{"compound": "MnSeS", "space_group": "C2/m, No. 12", "method": "HSE06 hybrid DFT", "calculated band gap E_g [eV]": 0.00}
{"compound": "CaLaMgTaO6", "space_group": "Pc, No. 7", "method": "HSE06 hybrid DFT", "calculated band gap E_g [eV]": 5.89}
{"compound": "Na2Mn2CrO6", "space_group": "C2, No. 5", "method": "HSE06 hybrid DFT", "calculated band gap E_g [eV]": 2.57}
{"compound": "Mg5Ag6Ge", "space_group": "Immm, No. 71", "method": "r2SCAN meta-GGA", "calculated band gap E_g [eV]": 0.00}
{"compound": "Mg(NH3)2I2", "space_group": "C2/m, No. 12", "method": "HSE06 hybrid DFT", "calculated band gap E_g [eV]": 4.77}
{"compound": "NaBiWMoO8", "space_group": "I-4, No. 82", "experimental value": "NaBiWMoO8 (alloy, I41/a): band gap 3.24 eV (optical absorption)", "method": "HSE06 hybrid DFT", "calculated band gap E_g [eV]": 4.02}
{"compound": "Y10RuIn3", "space_group": "P63/mmc", "method": "r2SCAN meta-GGA", "calculated band gap E_g [eV]": 0.00}
{"compound": "AgZn", "space_group": "Cm, No. 8", "experimental value": "AgZn (phase not stated): band gap 0 eV (metallic, no gap)", "method": "r2SCAN meta-GGA", "calculated band gap E_g [eV]": 0.00}
{"compound": "Tl2TiCl5F", "space_group": "I4mm, No. 107", "method": "HSE06 hybrid DFT", "calculated band gap E_g [eV]": 2.77}
{"compound": "RbCaNdCl6", "space_group": "P-31c, No. 163", "method": "HSE06 hybrid DFT", "remark": "4f levels left out", "calculated band gap E_g [eV]": 6.59}
{"compound": "Na17Al5O16", "space_group": "Cm", "method": "HSE06 hybrid DFT", "calculated band gap E_g [eV]": 4.12}
{"compound": "K2MgCoF6", "space_group": "P4/mmm, No. 123", "method": "HSE06 hybrid DFT", "calculated band gap E_g [eV]": 5.11}